{"formula": "CdMoTeO6", "sg": "P-421m", "experimental value": "density 5.682 g/cm³ (tetragonal, calculated from X-ray cell)", "xc": "r²SCAN+U+rVV10", "mass density [g cm⁻³]": 5.76, "decomposition energy (negative if stable) [meV atom⁻¹]": 9}
{"formula": "Bi2TeS5", "sg": "P21/m", "xc": "r²SCAN+rVV10", "magnetic moment per atom [μ_B/atom]": 0.00}
{"formula": "Ga2(SO4)(TeO3)(OH)2", "sg": "P21/m", "experimental value": "volume 11.27 Å³/atom (100 K, diffraction)", "xc": "r²SCAN+D4", "volume [Å³ per atom]": 11.3}
{"formula": "K2Cd(N3)4", "sg": "C2/m, monoclinic", "xc": "DFT-HSE06", "calculated band gap [eV]": 4.15}